* BaPd2CSe [P4mm]: DFT-PBEsol near-Fermi-level density of states (DOS, window half-width ≈ 0.2 eV) 0.360 states/eV per atom
* ordered GeS0.5Se0.5, free-standing 2D crystal, biaxially strained in plane by +2.4%: revPBE (remark: doubtful: it relaxed to a cell whose proportions differ from the given one's by over 8%) electron affinity (EA) 3.25 eV
* LaAlO3 (LAO) [Imma], pressurized to 9 GPa: DFT (LDA) H − H(Pm-3m) -1.40 meV atom⁻¹
* Zr2SnSiO8 [I-4m2]: HSE06@PBE calculated electronic band gap 5.19 eV
* MnCoPt3Ni3 [P4mm]: DFT-PBEsol cell parameter a 3.728 Å, length of lattice vector c 7.244 Å, theoretical density 14.44 g/cm³, average distance from each atom to its closest neighbor 2.539 Å
* TiSiO4 [Pmma]: SevenNet-l3i5 (machine-learned potential) G_Hill 26.96 GPa, VRH Young's modulus 74.68 GPa, VRH Poisson's ratio 0.385, longitudinal acoustic velocity (polycrystalline average) 8.816 km s⁻¹, aggregate shear-wave velocity V_S 3.810 km s⁻¹, elastic Debye temperature θ_D 465.5 K
* CaFCl [P4/nmm], -1.5% biaxial strain parallel to (001): r2SCAN+D3(BJ) energy difference ΔE with respect to the unstrained lattice 2.283 meV atom⁻¹, ⟨σ_∥⟩ (tension positive) -1.316 GPa
* WMoN [Imma]: PET-OMat-S (machine-learned potential) volume 12.3 Å^3/atom
* HfPtS4 [P2/m], +0.75% biaxial strain parallel to (100): r2SCAN+D3(BJ) volume 20.7 Å^3/atom
* La2FeO4 [Cmce]: DFT-r2SCAN largest local magnetic moment (spin contribution) 3.520 μB
* chalcopyrite copper aluminum sulfide: DFT-HSE06 calculated electronic band gap 2.82 eV; vs experimental value: band gap 3.49 eV (300 K, optical)
* Sc3Si6N11 [P4bm], lattice fixed to that of Y3Si6N11: r2SCANh calculated smallest valence-to-conduction band gap at the same k-point 3.718 eV
* Li4PbSe2I2 [P4/mmm], +3.6% uniaxial strain along [100], other dimensions held: WC calculated electronic band gap 0.64 eV
* BaTeF6 [Fdd2], -2% [010] uniaxial strain: DFT-r2SCAN calculated smallest valence-to-conduction band gap at the same k-point 5.958 eV
* ZnSn3O4 [Pmm2], at 4.5 GPa: PBE+D3(BJ) volume 15.4 Å^3/atom
* Mg2ZnO3 [Immm]: DFT-PBE (remark: doubtful) m_h* (harmonic average over directions) 2.332 mₑ
* Cd2ZnSe3 [I-4m2]: DFT-PBEsol volume 26.1 Å^3/atom
* HfSiO4 (hafnium orthosilicate) [F-43m], under biaxial strain of +2% in the (001) plane, other dimensions fixed: HSE06@PBE calculated smallest valence-to-conduction band gap at the same k-point 6.286 eV
* BaTiO2S [Pm], -1.6% uniaxial strain along [010]: DFT-PBE volume 18.5 Å^3/atom
* Mn3Pb2O9 [Cc]: PBE+U volume 13.7 Å^3/atom
* Sr2HfSnO6 [I4/m], lattice fixed to that of Sr2TiSnO6: DFT-PBEsol average distance from each atom to its closest neighbor 2.110 Å, avg. NN distance at the Hf site (6 neighbors) 2.029 Å
* Sn4Ge3 [C2/m], -1.2% biaxial strain parallel to (010): DFT-PBE cell parameter a 13.29 Å, b-axis lattice constant 4.439 Å, length of lattice vector c 6.656 Å, theoretical density 6.515 g/cm³, average distance from each atom to its closest neighbor 2.913 Å, d_min(Sn–first shell) 2.942 Å
* ordered W0.75Mo0.25O3 [P4/mmm]: DFT-PBEsol (remark: doubtful: the gap is so narrow that the bands may be inverted) m_h* (harmonic average over directions) 1.736 mₑ
* RuAl2 [I4/mmm]: optB86b-vdW (remark: doubtful: it includes the strain energy of another functional's geometry) ΔE_f -0.65 eV/atom
* NbMo3S8 [Imm2], +0.8% biaxial strain parallel to (010): GFN1-xTB (tight binding) volume 17.6 Å^3/atom
* CaRuO3 [I4/mcm]: SevenNet-l3i5 (machine-learned potential) (remark: without LO-TO splitting) highest phonon wavenumber at q = 0 (without LO–TO splitting) 583 cm⁻¹
* Al3V3N8 [P-6]: AM05 (remark: doubtful: it includes the strain energy of another functional's geometry) ΔE_f -1.00 eV/atom
* TaSi4C3Ge2 [R3m]: r2SCAN+rVV10 (remark: doubtful: it includes the strain energy of another functional's geometry) ΔE_f 0.11 eV/atom
* ZrSiTe [P4/nmm]: PBE+D3(BJ) (remark: doubtful) elastic modulus C44 78.52 GPa, VRH Poisson's ratio 0.208, longitudinal acoustic velocity (polycrystalline average) 5.088 km s⁻¹, aggregate shear-wave velocity V_S 3.090 km s⁻¹, elastic Debye temperature θ_D 371.4 K
* Pb2HfSnO6 [Pmm2]: PW91 calculated electronic band gap 2.22 eV
* CsLuC2O6 [C2/c], pressurized to 5 GPa: PBE+D3(BJ) effective mass of electrons 1.34 mₑ
* TaGe [F-43m]: DFT-r2SCAN (remark: without LO-TO splitting) highest phonon wavenumber at q = 0 (without LO–TO splitting) 244 cm⁻¹